In experiments on GeO2 (P3221), the C44 is 37 GPa (single crystal, Brillouin scattering), the longitudinal speed of sound is 4.1 km/s (α-quartz, polycrystal) and the transverse speed of sound is 2.55 km/s (α-quartz, polycrystal). In experiments on GeO2 (amorphous), the Debye temperature is 307 K (from elastic constants, sound velocities). In experiments on GeO2 (amorphous, vitreous), the Poisson's ratio is 0.197 (298 K).
Q: What does rigid-ion Morse (force field) give for α-quartz GeO2 [P3221]?
A: The elastic constant C44 is 19.76 GPa, the Poisson's ratio (Hill average) is -0.129, the longitudinal speed of sound in a polycrystal is 3.321 km/s, the transverse speed of sound in a polycrystal is 2.479 km/s and the elastic Debye temperature is 310.9 K.

Task: estimate the HSE06@PBE result for LaBiAl2O6 [P42/mcm].
Answer: calculated band gap 4.23 eV

Q: What does DFT (PBEsol) give for Tl$_{3}$ClBr$_{2}$ [P$\bar{6}$m2, No. 187] (-1.2% (0001) biaxial strain)?
A: The electron effective mass is 0.28 m_e.

Q: What does DFT (PBEsol) give for Au$_{6}$CdZrSe$_{6}$ [R3, No. 146] (P = 2 GPa)?
A: The lattice constant a is 7.376 Å, the density is 10.07 g/cm³, the mean distance to the nearest neighbour is 2.558 Å, the shortest distance from Zr to its first shell of neighbours is 2.656 Å and the change in volume is -9.698 %.